DFT results

rocksalt LiF / DFT-r2SCAN / energy of formation: -3.2 eV per atom [experiment: formation enthalpy -616.9 kJ/mol (298 K, NIST-JANAF thermochemical tables)]
AgNaF2 (R-3m) / HSE06@PBE / calculated smallest direct gap: 3.611 eV
CuSe3 (P4/mmm, #123) / DFT-PBEsol / volume: 21 Å³ per atom
TiCoSi (Pnma, #62), +1.5% uniaxial deformation along [010] / DFT (LDA) / density of states within about 0.4 eV of the Fermi level: 0.762 states/eV per atom / energy relative to the unstrained cell: 2.150 meV/atom / uniaxial stress, positive in tension: 3.177 GPa
ScGa2AlN4 (Cmmm) / PET-OMAD-S (machine-learned potential) (remark: without LO-TO splitting) / top optical phonon: 651 cm⁻¹
CrMoO6 (P4/mmm, #123), P = 7.5 GPa / PET-MAD-S 1.6 (machine-learned potential) / volume: 12 Å³ per atom
ordered W0.5Mo0.5S1.25Se0.75 (P3m1, #156), +2.4% (0001) biaxial strain / PET-MAD-S 1.6+D3(BJ) (machine-learned potential) (remark: without LO-TO splitting) / top optical phonon: 419 cm⁻¹
ordered GeS0.25Se1.75 (C2, #5), +0.5% (010) biaxial strain / PBE+D3(BJ) / calculated smallest direct gap: 1.902 eV
In5GaAlN7 (R3m, #160), -1.2% (0001) biaxial strain / DFT-r2SCAN / calculated band gap: 0.2 eV
CdI2-type NiTe2 / r2SCAN+rVV10 / density of states within about 0.2 eV of the Fermi level: 0.515 states/eV per atom / mean Fermi velocity: 6.037 10⁵ m/s
Ca2PBr (P-6m2, #187) / revTPSS / mean electron mass: 0.30 electron masses
GeSn4C5 (R3m) / PET-OMAD-S (machine-learned potential) / energy of formation: 0.9 eV per atom
NbP (P-6m2, #187) / DFT-r2SCAN / volume: 16 Å³ per atom
Th2Sn3Bi3 (R-3m, #166), -3% uniaxial deformation along [0001] / DFT-r2SCAN / calculated band gap: 0.0 eV
PtCoGeSi (Pm, #6) / DFT-PBEsol / density: 10.71 g/cm³ / mean distance to the nearest neighbour: 2.334 Å / lattice constant a: 5.360 Å / lattice constant b: 3.426 Å / lattice constant c: 5.993 Å / β of the conventional cell: 90.62 °
CsGaOSe (Pmm2, #25) / DFT-PBEsol / density of states within about 0.2 eV of the Fermi level: 0.223 states/eV per atom / mean Fermi velocity: 3.423 10⁵ m/s